DFT results

HfVSe4 in Pc / SevenNet-0 (machine-learned potential) / V/N 22 Å3/atom
SrSnBr4 in P4/nmm, at 1 GPa / r2SCAN+rVV10 / V/N 30 Å3/atom
InAl2Sb2As in Imm2 / GGA-PBEsol / V/N 29 Å3/atom
V2STe2 in P3m1, -1.2% biaxial strain in the (0001) plane / GGA-PBE / V/N 22 Å3/atom
BaAlBO3F2 in P-62c, -1.5% uniaxial strain along [0001] / PET-OMAD-S+D3(BJ) (machine-learned potential) / V/N 12 Å3/atom [observed: unstrained BaAlBO3F2 (P63/m): volume 12.12 Å³/atom (diffraction)]
InGa2P2As in Imm2, +2.4% uniaxial strain along [100] / GFN1-xTB (tight binding) / V/N 24 Å3/atom
InAl4P5 in R3m, +0.5% uniaxial strain along [0001] / PET-OMat-S (machine-learned potential) / V/N 22 Å3/atom
NbPbS2 in P6_3/mmc / AM05 / V/N 22 Å3/atom